First-principles data

optB86b-vdW run on AuLi2Zn [F-43m] finished: calculated band gap = 0.00 eV
r²SCAN50 run on MgGeN2 [R3m], under uniaxial strain of +1% in the [0001] direction, other dimensions fixed finished: calculated band gap = 4.63 eV [measured: MgGeN2 (Pna21): band gap = 4.28 eV (film, optical transmittance)]
evGW0@r²SCAN run on Ag2MgSnS3Se [Cm] finished: calculated band gap = 1.64 eV
r²SCAN50 run on In3Al2As5 [R3m], under uniaxial strain of +4.5% in the [0001] direction finished: calculated band gap = 2.90 eV
DFT (PBEsol) run on SnGe5Se5Te [P3m1] finished: calculated band gap = 0.29 eV
hybrid DFT (HSE06) run on MgPd2Ga [Cmcm] finished: calculated band gap = 0.00 eV
hybrid DFT (HSE06) run on In2Ga3P3TeSe2 [Pmm2] (remark: doubtful) finished: calculated band gap = 0.37 eV
SCAN+rVV10 run on isokite (CaMgPO4F) finished: calculated band gap = 6.45 eV
TASK run on AgBa2TlI6 [R3], on the lattice of KBa2TlI6 finished: calculated band gap = 4.52 eV
GAM run on V2Sn [I4/mmm], +2% biaxial strain in the (100) plane finished: calculated band gap = 0.00 eV
DFT (r2SCAN) run on LuRu2B2 [I4/mmm] finished: calculated band gap = 0.00 eV
hybrid DFT (HSE06) run on NaBaTi2O6 [P4/mmm] finished: calculated band gap = 0.00 eV
HISS run on Au2AgZn [P4/mmm], under an applied pressure of 4 GPa finished: calculated band gap = 0.00 eV
hybrid DFT (HSE06) run on Pt4Sb [I4/m] finished: calculated band gap = 0.00 eV
HSE06+D3(BJ) run on TiSnS2Se2 [P-3m1], using the TiPtS2Se2 cell parameters (remark: doubtful: the gap is so narrow that the bands may be crossed or inverted) finished: calculated band gap = 0.13 eV
BLYP run on CrRh [Pmma], under an applied pressure of 4 GPa finished: calculated band gap = 0.00 eV